Formula & Symmetry & System & Method & Remark & Result & expt. \\
\hline
Ni7Mg & Fm-3m & -0.5% biaxial strain in the (001) plane & EAM (force field) & - & volume 12.6 Å³ per atom & - \\
Al2CrTeO8 & Cmmm & - & r²SCAN & - & magnetic moment 0.17 μB per atom & - \\
sodium gold arsenide (NaAu2As) & Cmcm & - & PET-MAD-S 1.6+D3(BJ) (machine-learned potential) & - & shear modulus (Hill average) 12.27 GPa; Young's modulus (Hill average) 33.47 GPa; Poisson's ratio (Hill average) 0.364; longitudinal speed of sound in a polycrystal 2.466 km/s; transverse speed of sound in a polycrystal 1.141 km/s; elastic Debye temperature 137.3 K & - \\
ZnSiSe & P3m1 & - & HSE06 & - & volume 18.5 Å³ per atom & - \\
Cs2HfBr5I & I4mm & (110) plane strained biaxially by -2% & PBEsol & doubtful & electron effective mass 1.29 electron masses & - \\
niobium molybdenum selenide (NbMoSe4) & R3m & 4 GPa & GFN1-xTB (tight binding) & - & theoretical band gap 0.00 eV & - \\
intermetallic Mn7Pd9 & I4/mmm & - & r²SCAN & - & volume 14.8 Å³ per atom & - \\
delta-gallium selenide & - & - & HSE06+D3(BJ) & - & theoretical smallest direct gap 1.853 eV & GaSe (P63mc): band gap 2.3 eV (film, 3 layers, 77 K, scanning tunnelling spectroscopy) \\